| Compound | Space group | System | Theory | Remark | Calculated band-gap energy [eV] | observed |
|---|---|---|---|---|---|---|
| Sc$_2$InS | R3m | +3.38% shear strain between [0001] and [1-100] | WC | - | 0.00 | - |
| Cu2CdGeS2Te2 | Fmm2 | - | HSE06 | - | 0.86 | - |
| K$_4$Au$_2$PBi | Amm2 | +1% uniaxial strain along [100] | PBEsol | - | 0.93 | - |
| Ba$_3$SrSn$_2$O$_6$ | P$\bar{3}$m1 | - | HSE06 | - | 2.69 | - |
| CsCl-type IrAl | - | at 16 GPa | AM05+SOC | - | 0.00 | - |
| TlGaSSe | P3m1 | +0.75% uniaxial strain along [1-100] | HSE06+D3 | - | 0.87 | - |
| C$_{14}$H$_{24}$Sn$_2$ | C2/m | on the lattice of C14H24Ge2 | rVV10 | - | 4.18 | - |
| AuCuFe$_2$O$_4$ | P$\bar{6}$m2 | +1.2% biaxial strain in the (0001) plane | PBEsol | doubtful: it relaxed to a cell whose proportions differ from the given one's by over 8% | 0.00 | - |
| PbSnTe$_2$ | P$\bar{1}$ | - | LDA | - | 0.20 | - |
| Al$_7$P$_2$NSb$_4$ | R3m | - | HSE06 | - | 0.00 | - |
| Nb$_2$Ti$_3$S$_2$Se$_8$ | P3m1 | on the lattice of Nb2Sn3S2Se8 | HSE06 | - | 0.00 | - |
| lanthanum lutetium oxide | P3m1 | +1.5% uniaxial strain along [11-20] | HSE06@PBE | - | 6.00 | LaLuO3 (Pnma): optical gap = 5.6 eV (at an unstated temperature, on a single crystal) |